Simulation summary

In experiments on InTe (I4/mcm), the band gap is 0.22 eV (polycrystal, optical absorption). Calculations on InTe in C2/m with PBE+D3(BJ) (remark: doubtful: the gap is so narrow that the bands may be crossed or inverted) yield a calculated Eg (direct) of 0.223 eV. Calculations on MgAg2 in Cmcm with EAM (force field) (remark: without LO-TO splitting) yield a highest Γ-point phonon frequency of 295 cm^-1. With DFT-r2SCAN, we obtain for Sc2InAl2N5 in Immm (uniaxial ε_[100] = +3%, ε⊥ = 0) an average electron effective mass of 0.71 mₑ. Calculations on an atomically thin sheet of Sb6SSe2Te6 with DFT-r2SCAN (remark: doubtful) yield an E_vac − E_CBM of 4.2 eV. With DFT-PBEsol, we obtain for Ga2S2Te in I41md (biaxially strained by -2.4% in the (001) plane) a strain along the (001) plane normal of 1.301 %. With SevenNet-l3i5 (machine-learned potential), we obtain for Zr2Nb2WRe in C2/m (remark: without LO-TO splitting) a highest Γ-point phonon frequency of 263 cm^-1. With DFT-PBE, we obtain for InGaPAs in R3m a crystal density of 4.806 g/cm³, an average nearest-neighbor distance of 2.461 Å, a lattice parameter a of 4.140 Å, a unit-cell edge length c of 20.28 Å and a ⟨d⟩ from the As site to its 4 NNs of 2.559 Å. With r²SCAN+rVV10, we obtain for Sb3B5N8 in Pmm2 (remark: doubtful: it includes the strain energy of another functional's geometry) a formation enthalpy of 0.0 eV per atom. Calculations on HfGeSi2O8 in P2 with DFT-PBEsol yield a cell volume per atom of 10 Å³/atom. Calculations on GeSi11C2 in R3m (biaxially strained by -2.4% in the (0001) plane) with GFN1-xTB (tight binding) yield a calculated energy band gap of 0.0 eV. Calculations on ZrTiNbN3 in I4mm with DFT-PBE yield a near-Fermi-level density of states (DOS, window half-width ≈ 0.2 eV) of 0.438 states/eV per atom. Calculations on KBaPbNbO6 in F-43m with DFT-PBEsol (remark: doubtful) yield a hole effective mass (harmonic mean over directions) of 1.414 mₑ. With DFT-PBE, we obtain for Pt2Pd4Ge2Si in Pm a lattice parameter a of 6.597 Å, a cell parameter along the b axis of 3.597 Å, a unit-cell edge length c of 6.632 Å, a crystal density of 11.94 g/cm³, an average nearest-neighbor distance of 2.503 Å and a lattice angle β of the conventional cell of 119.1 °. With DFT-PBE, we obtain for an atomically thin sheet of WMoS4 a lattice parameter a of 3.186 Å, a cell parameter along the b axis of 5.519 Å, an average nearest-neighbor distance of 2.414 Å and a z_max − z_min of the atomic positions of 3.133 Å. Calculations on Sc4InN5 in R-3m with DFT-PBEsol yield a hole effective mass (harmonic mean over directions) of 0.382 mₑ. Calculations on tetragonal CeVO4 in I41/amd (biaxially strained by +1.6% in the (100) plane) with DFT-r2SCAN (remark: doubtful) yield a near-Fermi-level density of states (DOS, window half-width ≈ 0.4 eV) of 0.588 states/eV per atom and a spin polarisation in the vicinity of the Fermi level of 88.77 %. With DFT-r2SCAN, we obtain for SnSiO4 in Cmmm (remark: without LO-TO splitting) a highest Γ-point phonon frequency of 858 cm^-1. With rigid-ion Morse (force field), we obtain for Ba2ZrTiO6 in P4/mmm (biaxially strained by -0.5% in the (100) plane) a cell volume per atom of 14 Å³/atom. With DFT (LDA), we obtain for Fe2Co3Ni3 in P-4m2 (biaxially strained by +0.5% in the (001) plane) a spin polarisation in the vicinity of the Fermi level of -30.09 %, a largest on-site spin moment of 2.572 Bohr magnetons, a ΔE vs. the undeformed cell of 0.351 meV per atom and a mean biaxial stress (tension positive) of 1.409 GPa. With vdW-DF-cx, we obtain for RuPtPdNi in Pmmm (constrained to the FePtPdNi lattice) a net magnetization of 0.0 μ_B/atom. Experiment gives Ba0.5Sr0.5TiO3 (alloy, Pm-3m) an optical gap of 3.2 eV (film, spin-coated at 8000 rpm on Si, annealed at 850 C, Tauc plot from reflectance). Calculations on BaSrTi2O6 in P4/mmm with DFT-r2SCAN (remark: doubtful: the cells may differ in a second way, such as a distortion that only some of them made, so their differences needn't come from the stated change) yield a calculated energy band gap of 2.2 eV. With DFT-PBEsol, we obtain for AgLiCuS2 in I-4m2 a cell volume per atom of 16 Å³/atom. Calculations on InGaPSb in Pmm2 ((010) plane strained biaxially by +1.6%, remaining dimensions unchanged) with DFT-PBEsol yield a ΔE vs. the undeformed cell of 5.418 meV per atom and a mean biaxial stress (tension positive) of 2.033 GPa. Calculations on Si5Ge3Sn2 in R3m with DFT-r2SCAN (remark: doubtful: it includes the strain energy of another functional's geometry) yield a formation enthalpy of 0.1 eV per atom. With GFN1-xTB (tight binding), we obtain for Ga2AlAs3 in P3m1 (biaxially strained by -1.5% in the (0001) plane) (remark: without LO-TO splitting) a highest Γ-point phonon frequency of 334 cm^-1. Calculations on Pb2MgSeTe2 in P3m1 (at 3 gigapascals) with r²SCAN+D3(BJ) yield an elastic stiffness coefficient c33 of 92.84 GPa, an elastic stiffness coefficient c44 of 46.75 GPa, a VRH Poisson's ratio of 0.297, a longitudinal sound velocity vl (polycrystalline) of 3.683 km s⁻¹, a transverse acoustic velocity vT in polycrystalline form of 1.978 km s⁻¹ and a θD^el of 216.9 K. Calculations on PbSi2CGe2 in P3m1 with DFT-PBEsol yield a formation enthalpy of 0.3 eV per atom. Calculations on an atomically thin sheet of SnSeTe with DFT (LDA) (remark: doubtful) yield a vacuum work function of 5.2 eV. With DFT-PBE, we obtain for GeTiO4 in F-43m a calculated energy band gap of 4.2 eV. Calculations on CrFeBP in Pmn21 with DFT-r2SCAN (remark: doubtful: it includes the strain energy of another functional's geometry) yield a formation enthalpy of -0.1 eV per atom. Calculations on PbMgTa2N4 in I-4m2 with DFT-PBE yield a cell volume per atom of 12 Å³/atom. Experimentally, unstrained BaSe3 (P-421m) has a volume of 28.15 Å³/atom (diffraction). With WC, we obtain for BaSe3 in P-421m (biaxially strained by +2.25% in the (001) plane) a cell volume per atom of 28 Å³/atom.